First-principles data

[Buckingham (force field)] rutile (TiO2), under uniaxial strain of +3% in the [001] direction: volume = 10.3 Å³/atom [experimental value: unstrained TiO2 (P42/mnm): volume = 10.40 Å³/atom (diffraction)]